Compound	Symmetry	Case	measured	Method	Calculated VBM–CBM gap [eV]
YRhC (yttrium rhodium carbide)	P42/mmc, #131	in the YCoC lattice	-	PBEsol+DMFT	0.00
LiBa2CuP2 (lithium barium copper phosphide)	P-6m2, #187	-	-	GW (G₀W₀@HSE06)	1.06
4H-zinc(II) sulfide	-	(11-20) plane strained biaxially by +1%	unstrained ZnS (4H, P63mc): band gap 3.85 eV	DD-PBE0	3.19
Ag8Cu	P-3m1	-	-	DFT-r2SCAN	0.00
CSe2	Pa-3	-	-	optB88-vdW	2.36
bismuth monosulfide	C2/m, #12	pressure: 3 GPa	-	BEEF-vdW	0.00
3C-aluminum nitride	-	-	band gap 5.34 eV (zincblende)	evGW0@r²SCAN	5.26
BiAgSe2 (bismuth silver selenide)	P-421m, #113	-	BiAgSe2 (P-3m1): band gap 0.6 eV (at an unstated temperature)	HSEsol	0.87
Mo-Zn-Cd compound MoZn4Cd2	I4/mmm, #139	-	-	DFT-HSE06	0.00
Zr3Pt2NiGe3 (zirconium platinum nickel germanide)	P3m1, #156	biaxially strained by +1% in the (11-20) plane, cell otherwise fixed	-	DFT-HSE06	1.09
BaSrY2O5 (barium strontium yttrium oxide)	P-1, #2	(001) plane strained biaxially by -0.75%	-	DFT-HSE06	4.56
MgCdZn4Se6 (magnesium cadmium zinc selenide)	Cm, #8	in the MgCdZn4S6 lattice	-	DFT-r2SCAN	2.53
Nb-Au compound Nb2Au	I4/mcm, #140	-	-	DFT-HSE06	0.00
ZrTi3B2 (zirconium titanium boride)	P-1, #2	biaxially strained by +1.5% in the (100) plane, cell otherwise fixed	-	DFT-HSE06	0.00
C6H16Al2Cl4N2	P-1, #2	+1% [010] uniaxial strain, lateral dimensions fixed	-	r²SCAN+D3(BJ)	6.12
Nb-V-Rh compound NbV4Rh5	P4/mmm, #123	-	-	DFT (LDA)	0.00